Calculated properties

| Compound | Space group | Case | Theory | Remark | Result | expt. |
|---|---|---|---|---|---|---|
| ScYSe3 | P21/m | - | SevenNet-l3i5 (machine-learned potential) | without LO-TO splitting | highest Γ-point phonon frequency 284 1/cm | - |
| CoPt2Pd | P4/mmm | spins parallel | WC | - | maximum local spin moment 2.071 μB | - |
| Na4BaAs2 (sodium barium arsenide) | R-3m | - | hybrid DFT (HSE06) | - | theoretical smallest direct gap 1.232 eV | - |
| Zr4C2TeSe | P-6m2 | - | DFT (r2SCAN) | - | unit-cell parameter a 3.521 Å; lattice constant c 12.93 Å; volumetric mass density 7.120 g/cc; average distance from each atom to its closest neighbor 2.486 Å | - |
| LaNbVSi2C | P4/mmm | under 10 GPa | DFT (r2SCAN) | - | average DOS within approximately ±0.4 eV of the Fermi level 0.509 states/eV per atom | - |
| Y2SnTe4 (yttrium tin telluride) | P1 | ordered, space group P1 | hybrid DFT (HSE06) | - | theoretical bandgap 1.05 eV | - |
| NaCaSbCl6 | P312 | - | DFT (r2SCAN) | - | volume 27.9 Å^3/atom | - |
| HfTi4N5 (hafnium titanium nitride) | I4/mmm | uniaxial [110] strain of +2.25% | DFT (r2SCAN) | - | unit-cell parameter a 3.074 Å; lattice constant c 21.46 Å; volumetric mass density 7.207 g/cc; average distance from each atom to its closest neighbor 2.090 Å; shortest Ti–X distance (X in the first shell) 2.053 Å; maximum first-shell Ti–neighbour separation r_max 2.267 Å | - |
| Ba2Ta3O8 | C2/m | - | PET-OMat-S (machine-learned potential) | doubtful: it relaxed to a cell whose proportions differ from the given one's by over 8% | frequency of the lowest Γ-point optical mode (negative values denote imaginary frequencies) -110.7 1/cm | - |
| WRh3 intermetallic | Pm-3m | - | MACE-MPA-0 (machine-learned potential) | - | volume 14.5 Å^3/atom | WRh3 (P63/mmc): volume = 14.00 Å³/atom (diffraction) |
| Fe2PtNiN | P4/mmm | at 5 GPa | rVV10 | - | net spin moment 1.22 μB/atom | - |
| In2AsSb | P4/nmm | initial symmetry P4/nmm | DFT (r2SCAN) | doubtful | average DOS within approximately ±0.2 eV of the Fermi level 0.312 states/eV per atom | - |
| Ga3AlPAs3 | P3m1 | - | hybrid DFT (HSE06) | - | theoretical bandgap 1.72 eV | - |
| InBr2I | P6_3/mmc | - | hybrid DFT (HSE06) | doubtful: two programs disagree under PBEsol | theoretical bandgap 2.27 eV | - |
| Ru2As3P | Pm | biaxial ε∥ = -1.2%, (001) plane | PET-OMAD-S (machine-learned potential) | - | volume 15.7 Å^3/atom | - |
| FrAg2CuTe2 (francium silver copper telluride) | C2/m | - | DFT (PBEsol) | without LO-TO splitting | highest Γ-point phonon frequency 273 1/cm | - |